Simulation summary

CsHO [Cmc21] by GW (G0W0 from PBE) => calculated smallest direct gap 5.936 eV
Cs2F6InLi [P-3m1] by DFT (r2SCAN) => calculated smallest direct gap 6.555 eV
AsBrClCuLi4 [Imm2] by evGW@r²SCAN => calculated smallest direct gap 2.666 eV
GeO8SiSn2 [I-4m2] by hybrid DFT (HSE06) => calculated smallest direct gap 3.605 eV
K2P2Si [Ibam] by vdW-DF-C09 => calculated smallest direct gap 1.699 eV
MgNa2Se4Si [I-42m] by hybrid DFT (HSE06) => calculated smallest direct gap 3.308 eV
LiMgO4V [Cmcm], under an applied pressure of 10 GPa by M08-HX => calculated smallest direct gap 8.924 eV; vs experimental value: LiMgO4V (Cmcm) at ambient pressure: band gap = 3.43 eV (powder, UV-Vis diffuse reflectance)
TiSiO4 [Cmmm], on the lattice of SnSiO4 by hybrid DFT (HSE06) => calculated smallest direct gap 2.563 eV
Ba2LaO6Ta [C2/m], under an applied pressure of 2.5 GPa by r²SCAN+D3(BJ)+SOC => calculated smallest direct gap 4.236 eV
BiGaO3 [Pcca] by hybrid DFT (HSE06) => calculated smallest direct gap 3.196 eV
LiSO3F [C2/m] by rVV10 => calculated smallest direct gap 5.572 eV
idealized high-cristobalite gallium phosphate by MS-B86bl => calculated smallest direct gap 4.883 eV; vs experimental value: GaPO4 (P3121): band gap = 7.1 eV
Au2IK3 [P4/mmm] by hybrid DFT (HSE06) => calculated smallest direct gap 2.042 eV
Zn2HfO4 [C2/m] by revTPSS => calculated smallest direct gap 2.822 eV
NOSb [I212121] by hybrid DFT (HSE06) => calculated smallest direct gap 2.782 eV
Rb2NaInCl4 [P2/m] by hybrid DFT (HSE06) => calculated smallest direct gap 4.056 eV
B3 beryllium selenide, (111) in-plane biaxial strain of -2.4% by evGW0@r²SCAN => calculated smallest direct gap 5.992 eV; vs experimental value: unstrained BeSe (zincblende, F-43m): smallest direct gap = 5.5 eV (direct gap at zone centre)
BN [F-43m], +4.5% shear strain between [110] and [001] by hybrid DFT (HSE06) => calculated smallest direct gap 9.614 eV; vs experimental value: BN (hexagonal (layered), P63/mmc): smallest direct gap = 6.42 eV (film, 300 K, photocurrent excitation spectroscopy)
AgFe2IO6 [R3] by MVS => calculated smallest direct gap 1.860 eV
Br5ClCs2Li4 [I-42m], +1.2% [100]/[001] shear strain by hybrid DFT (HSE06) => calculated smallest direct gap 5.885 eV
Cd2S3Te2Zn3 [R3m] by hybrid DFT (HSE06) => calculated smallest direct gap 0.618 eV, hole mass (harmonic mean over directions) 0.341 m_e
FGeSr [R-3m] by hybrid DFT (HSE06) => calculated smallest direct gap 1.116 eV
Al2N4SnZn [I-4] by HISS => calculated smallest direct gap 3.863 eV
Br3ClKOV [P1], under biaxial strain of +1.5% in the (001) plane, other dimensions fixed by optPBE-vdW => calculated smallest direct gap 0.810 eV
F6NS2Sb [C2/m], under an applied pressure of 3 GPa by DD-PBE0 => calculated smallest direct gap 4.694 eV
C5Si4Ti [Imm2] by hybrid DFT (HSE06) => calculated smallest direct gap 2.068 eV
orthorhombic antimony selenide [Pnma], uniaxial [001] strain of -2% by HSE06+D3 => calculated smallest direct gap 1.335 eV, energy relative to the unstrained cell 1.159 meV/atom, uniaxial stress, positive in tension -0.665 GPa; vs experimental value: unstrained Sb2Se3 (orthorhombic, Pnma): smallest direct gap = 1.17 eV (298 K)
Al2InN4Sc [C2/m], (100) in-plane biaxial strain of +0.8% by GW (G0W0 from r²SCAN) => calculated smallest direct gap 3.509 eV
lead(II) oxide [P42/mnm] by hybrid DFT (HSE06) => calculated smallest direct gap 0.625 eV; vs experimental value: PbO (P4/nmm): smallest direct gap = 2.84 eV (300 K, optical absorption)
Mg3Se2Te3Zn2 [R3m], under biaxial strain of +3% in the (10-10) plane, other dimensions fixed by DD-RSH-CAM => calculated smallest direct gap 2.136 eV
tetragonal lanthanum niobate, uniaxial [001] strain of -1.5% by r²SCAN+SOC => calculated smallest direct gap 4.725 eV; vs experimental value: unstrained LaNbO4 (monoclinic fergusonite, C2/c): band gap = 4.35 eV (powder, UV-vis diffuse reflectance)
AgAsCl6Fr2 [Fm-3m], (001) in-plane biaxial strain of -1.2% by hybrid DFT (HSE06) => calculated smallest direct gap 3.220 eV